alpha-GaLiO₂ by HSE06 → computed bandgap 5.93 eV; vs expt.: GaLiO2 (Pna21): band gap = 5.6 eV (powder, optical band gap)
BF₄Li (Cc) by PBE0 → computed bandgap 11.24 eV
Cl₄InTl₃ (R3m) by HSE06 → computed bandgap 1.92 eV
AsTa (I4₁md) by r²SCAN+rVV10 → computed bandgap 0.00 eV
Br₄I₈Sc₂Sn₃ (P1̄) by HSE06 → computed bandgap 2.57 eV
BeLiO₃Sb (P1̄) by HSE06 → computed bandgap 3.89 eV
Cr₂Se₆V₃ (P312) by r2SCAN → computed bandgap 0.00 eV
Br₆CuHgRb₂ (P1) by r²SCAN+rVV10 → computed bandgap 0.85 eV
La2Mg3Bi4 (P-3m1) by HSE06 → computed bandgap 0.53 eV
F₆Rb₂Ta (I4/mmm) by r²SCAN+rVV10 → computed bandgap 0.85 eV
F₆HgPb (R3̄) by HSE06 → computed bandgap 3.11 eV
NH4SiBr3 (R3m) by HSE06 → computed bandgap 1.54 eV